| crystal | symmetry | observed | theory | G-modulus [GPa] | Young's modulus of elasticity [GPa] |
|---|---|---|---|---|---|
| Eu2SiO4 | P21/c | - | r2SCAN | 48 | 122 |
| Hf5ZnSnSb2 | Cmcm | - | r2SCAN | 76 | 191 |
| Sc6Ni2Al | Immm | - | r2SCAN | 36 | 94 |
| HgCd3O4 | Pmn21 | - | r2SCAN | 12 | 33 |
| ZrTi3N4 | Cmmm | - | PBEsol | 183 | 453 |
| Y3CBi | Cmcm | - | r2SCAN | 45 | 112 |
| Ruddlesden-Popper K3Mn2F7 | - | - | r²SCAN+U | 25 | 65 |
| Na3AgO2 | Ibam | - | r2SCAN | 31 | 80 |
| RbGd2CuS4 | Cmcm | - | r2SCAN | 33 | 82 |
| perovskite TmCrO3 | - | - | r²SCAN+U | 110 | 282 |
| Th7Ni3 | P63mc | - | r2SCAN | 28 | 76 |
| KInW2O8 | P-3m1 | - | r2SCAN | 18 | 47 |
| Ca3Pd | Pnma | - | r2SCAN | 14 | 36 |
| Pt8Au | P-3m1 | - | r²SCAN+rVV10 | 56 | 157 |
| Y3GaSe2 | C2/m | - | r2SCAN | 41 | 103 |
| CrNb3S6 | P6322 | - | r2SCAN | 72 | 170 |
| CaLaFeVO6 | Pc | - | r2SCAN | 80 | 209 |
| B2 CoAl | Pm-3m | Young's modulus 300 GPa (B2, 250 K) | PBEsol | 128 | 315 |
| Cr2AlC MAX phase | - | shear modulus 121 GPa (ceramic), Young's modulus 245 GPa (polycrystal, ultrasonic speeds of sound) | PBEsol | 147 | 355 |
| VSCl | C2/m | - | r²SCAN+rVV10 | 20 | 51 |
| BaZnOTe | Cmcm | - | r2SCAN | 29 | 72 |
| Ta5Ga2Sn | Fmmm | - | r2SCAN | 88 | 228 |
| chalcopyrite CuAlSe2 | I-42d | - | r²SCAN+rVV10 | 31 | 82 |
| HfZr2N4 | Pnma | - | r2SCAN | 127 | 321 |